Within LDA, Ga2In4P3As3 (#8) (biaxially strained by -3% in the (001) plane) is found to have a V/N of 23.3 Å³/atom.
Within PBE, ordered Sc0.75Al0.25N (#6) (biaxially strained by -3% in the (010) plane) is found to have a V/N of 12.5 Å³/atom.
MoVS4 (molybdenum vanadium sulfide) (#164) (under uniaxial strain of +0.5% in the [1-100] direction) was studied in PBE+D3(BJ), where its V/N equals 16.9 Å³/atom.
intermetallic Co2CuAl3 (#12) (biaxially strained by -1.2% in the (001) plane) was studied in PET-OMat-S (machine-learned potential), where its V/N equals 12.5 Å³/atom.
MgCdZnO3 (magnesium cadmium zinc oxide) (#156) was studied in PBEsol, where its V/N equals 13.1 Å³/atom.
Within PBEsol, anatase titanium dioxide is found to have a V/N of 11.3 Å³/atom. When it is measured, the volume is 11.35 Å³/atom (298 K, diffraction).
Within r2SCAN, ordered Sn0.125Si0.875C (#156) (biaxially strained by +0.8% in the (0001) plane) is found to have a V/N of 11.2 Å³/atom.
TaWTi6C8 (tantalum tungsten titanium carbide) (#10) (under uniaxial strain of -1.5% in the [010] direction) was studied in GFN1-xTB (tight binding), where its V/N equals 9.4 Å³/atom.
ordered Sc0.5In0.5N (#166) was studied in PBE, where its V/N equals 12.3 Å³/atom.
8H-zinc sulfide (#186) (under uniaxial strain of +3% in the [0001] direction) was studied in Stillinger-Weber (force field), where its V/N equals 20.0 Å³/atom. Experiment gives unstrained ZnS (8-layer polytype, P63mc) a volume of 19.71 Å³/atom (diffraction).
CuSc2SiN4 (#187) was studied in PBEsol, where its V/N equals 11.4 Å³/atom.
Ta3Ru5B2 (P4/mbm) (-3.6% uniaxial strain along [110]) was studied in PET-MAD-S 1.6 (machine-learned potential), where its V/N equals 13.0 Å³/atom.
ordered Sn0.5Ge0.5 (#194) was studied in PET-MAD-S 1.6 (machine-learned potential), where its V/N equals 24.5 Å³/atom.
Within PBE, TaAlN2 (tantalum aluminum nitride) (#174) is found to have a V/N of 10.7 Å³/atom.
Mg4H7F (#38) (under uniaxial strain of -1.5% in the [010] direction) was studied in PBEsol, where its V/N equals 10.0 Å³/atom.
Fe2Pt3Pd3 (P4mm) (+0.8% biaxial strain in the (001) plane) was studied in PBEsol, where its V/N equals 14.2 Å³/atom.